Calculated properties

orthorhombic Mn1 Nb1 (Cmmm); PBE; density of states within about 0.2 eV of the Fermi level 1.098 states/eV per atom; mean Fermi velocity 3.895 10⁵ m/s; spin polarisation near the Fermi level 36.24 %; largest spin moment on one atom 0.736 μB
Sc3Al2N5 (R-3m), neutral Sc vacancy (site 2 of 2), 40-atom cell; AM05; computed widest gap near the Fermi level 0.700 eV; computed gap between filled and empty levels 0.000 eV
orthorhombic Ga (Cmce), substitutional Ge atom (Ge_Ga), substituted fraction x = 1/32; PBEsol (remark: doubtful); density of states within about 0.4 eV of the Fermi level 0.241 states/eV per atom
monoclinic Al1 As2 Bi1 Ga2 In1 Sb1 (Pm); PET-MAD-S 1.6 (machine-learned potential); transverse speed of sound in a polycrystal 2.277 km/s; elastic Debye temperature 248.5 K
orthorhombic ordered K2Na2OI1.5Cl0.5 (Amm2); PBEsol (remark: doubtful: it relaxed to a cell whose proportions differ from the given one's by over 8%); formation energy -1.4 eV/atom
orthorhombic Cl1 Cs3 O1 (Pnma); MACE-MPA-0 (machine-learned potential); volume 37 Å³/atom [lab value: volume 34.30 Å³/atom (diffraction)]
TiVO4 (Cmmm), (100) surface, 9.7 Å film; PBE; density of states within about 0.2 eV of the Fermi level 0.324 states/eV per atom; spin polarisation near the Fermi level 97.60 %; largest spin moment on one atom 0.974 μB
hexagonal C2 Si1 Zr1(10-10) (P63mc), d_slab = 5.7 Å; PET-MAD-S 1.6 (machine-learned potential); surface energy 1.4 J/m2
tetragonal In2 Te5 (I4/m); vdW-DF-C09; elastic constant C33 54.35 GPa; elastic constant C44 7.06 GPa; highest zone-centre vibration of the computed cell 189.9 cm⁻¹; Poisson's ratio (Hill average) 0.277; longitudinal speed of sound in a polycrystal 2.693 km/s; transverse speed of sound in a polycrystal 1.496 km/s
monoclinic Cu5 Ni2(100) (C2/m), d_slab = 4.1 Å; r2SCAN; work function 4.5 eV
cubic Ca1 Mn2 Se4 (Fd-3m); PW91 (remark: not the ground state); density of states within about 0.4 eV of the Fermi level 0.528 states/eV per atom; spin polarisation near the Fermi level 76.33 %; largest spin moment on one atom 3.696 μB
monoclinic ordered In0.75Ga0.25Se0.75S0.25 (Pm), 2D sheet, 3-layer slab; PBE0@PBE; computed band gap 2.1 eV
monoclinic Ni2 Pt3 Ru1 (C2/m); PBE; computed band gap 0.0 eV
triclinic N2 O1 Si1 Ti1 (P1), neutral vacant N site (Va_N) (next to 1 Si and 2 Ti), 30-atom supercell; PBE; net spin moment of the cell 1 μB; largest spin moment on one atom 0.557 μB
trigonal Ni2 Ru1 Si6(10-10) (P-3m1), d_slab = 6.7 Å; PBEsol; density of states within about 0.2 eV of the Fermi level 0.409 states/eV per atom
Bi3 S4 Sb3 Se3 Te2, 2D sheet; HSE06 (remark: doubtful); ionization potential 5.9 eV